C3H3IN2O3 [P21/m], at 4.5 GPa by r2SCAN+D3(BJ) -> unit cell dimension a 6.352 Å, b 5.809 Å, unit-cell edge length c 7.036 Å, mass per unit volume 3.215 g/cc, average nearest-neighbor distance 1.284 Å, distance from hydrogen to the closest atom in its first coordination shell 1.079 Å
CdPbAsSb [I212121] by HSE06 (remark: doubtful: it includes the strain energy of another functional's geometry) -> heat of formation 0.00 eV atom⁻¹
ordered Pt2Si0.5Ge0.5 [Pmn21] by PET-OMat-S (machine-learned potential) (remark: without LO-TO splitting) -> highest phonon wavenumber at q = 0 (without LO–TO splitting) 391 cm-1
CaIrO3-type Al2O3 [Cmcm] by PET-MAD-S 1.6 (machine-learned potential) -> V/N 8.2 Å^3/atom; vs expt.: Al2O3 (R-3c): volume = 8.47 Å³/atom (diffraction)
Cs2TeO2F4 [I4/mmm], at 2 GPa by B3PW91 -> calculated minimum direct band gap 5.622 eV
Ti2V3Rh [R-3m], constrained to the Hf2V3Rh lattice by SevenNet-0 (machine-learned potential) -> G_VRH 21.89 GPa, Young's modulus (Voigt–Reuss–Hill average) 61.67 GPa, C11 135.9 GPa, C12 96.33 GPa, C13 91.64 GPa, C33 195.1 GPa
SrTiIrAl [F-43m] by N12 -> CBM effective mass 0.35 m_0
In2GaS [Cmcm], under biaxial strain of -3% in the (010) plane, other dimensions fixed by PBEsol -> average DOS within approximately ±0.2 eV of the Fermi level 0.347 states/eV per atom, mean in-plane normal stress in the tension-positive convention -4.219 GPa
V4C2GaSn [P-6m2] by HSE06 -> bulk elastic modulus 191 GPa
Ru4Cu3Ag2 [Imm2] by PBEsol -> average DOS within approximately ±0.2 eV of the Fermi level 0.937 states/eV per atom
In2S2Se [R-3m] by r2SCAN+D3(BJ) -> bulk elastic modulus 40 GPa
Li2GeTe3 [Cm], ordered variant in Imm2 by WC -> calculated band gap 0.00 eV
KAu2AsO4 [I222] by r2SCAN -> heat of formation -0.93 eV atom⁻¹
K2HgGeSe4 [I-42m] by PBEsol -> bulk elastic modulus 23 GPa
Hf2Ni2GaBi [P-4m2] by PBEsol -> heat of formation -0.49 eV atom⁻¹
MnIrZn4 [C2/m] by HSE06 -> net magnetic moment μ 0.00 μ_B/atom
TiPd2Ag4 [C2/m], [010] axis strained uniaxially by -1% by r2SCAN -> V/N 16.3 Å^3/atom
In2BN2Sb [P3m1] by optB88-vdW -> average DOS within approximately ±0.4 eV of the Fermi level 0.131 states/eV per atom
Bi2Se3 (bismuth selenide) [P-421c] by HSE06 -> calculated band gap 1.43 eV; vs expt.: Bi2Se3 (tetradymite type, R-3m): band gap = 0.28 eV
CSe2 (carbon diselenide) [Cmce], at 0.5 GPa by HSE06+D3 -> bulk elastic modulus 7 GPa
CsSbF4 (cesium tetrafluoroantimonate(III)) [C2] by LDA (remark: doubtful) -> direction-averaged hole mass mh (harmonic mean) 5.033 m_0
antiperovskite Cu4N by MACE-MPA-0 (machine-learned potential) -> G_VRH 46.10 GPa, Young's modulus (Voigt–Reuss–Hill average) 124.9 GPa, C11 246.2 GPa, C12 91.48 GPa, C44 32.16 GPa, isotropic Poisson ratio (VRH) 0.354
BaLaPSe [R3m] by mTASK -> calculated minimum direct band gap 2.304 eV
CsAg2P [I41/amd] by MACE-MPA-0 (machine-learned potential) (remark: doubtful: it relaxed to a cell whose proportions differ from the given one's by over 8%; without LO-TO splitting) -> highest phonon wavenumber at q = 0 (without LO–TO splitting) 380 cm-1